Computed values

PET-OMat-S (machine-learned potential) gives AlLuSi in Cmcm a volume of 18.7 Å³ per atom.
MEAM (force field) gives PdCo₅ in P3̄m1 (5 GPa) a volume of 11.6 Å³ per atom.
PET-OMAD-S (machine-learned potential) gives YPtP in P-6m2 a volume of 18.6 Å³ per atom.
PET-MAD-S 1.6 (machine-learned potential) predicts that CdZnIn4O8 in R3m has a volume of 13.2 Å³ per atom.
MS2 gives ZnPd₇ in Fm3̄m a volume of 14.4 Å³ per atom.
HSE06 predicts that ordered HgS₀.₅Te₀.₅ in I4̄2d has a volume of 30.3 Å³ per atom.
PBEsol gives Ga2Al2BP5 in R3m a volume of 18.5 Å³ per atom.
optPBE-vdW predicts that SnNbS₄ in P2/m has a volume of 22.9 Å³ per atom.
MACE-MPA-0 (machine-learned potential) gives AlNiCaSi₂ in I4̄m2 a volume of 16.6 Å³ per atom.
PET-OMAD-S+D3(BJ) (machine-learned potential) gives Ir2SnPb3 in Pn-3m a volume of 22.5 Å³ per atom.
LDA predicts that TiSiC₂ in P4̄m2 (-1% strain applied along the [110] axis) has a volume of 11.4 Å³ per atom.
LDA gives Ti₂ZrS₃H₃Br₃ in Cm a volume of 15.4 Å³ per atom.
EAM (force field) gives Pt7Cu in Fm-3m a volume of 14.5 Å³ per atom. In the lab, it shows a volume of 14.77 Å³/atom (diffraction).
optB88-vdW gives TiHfSe₂Te₂ in P3̄m1 a volume of 26.8 Å³ per atom.
r²SCAN+rVV10 predicts that NbCsTeO₆ in P312 has a volume of 17.9 Å³ per atom.
WC gives IrLi₂Sb in F4̄3m a volume of 15.0 Å³ per atom.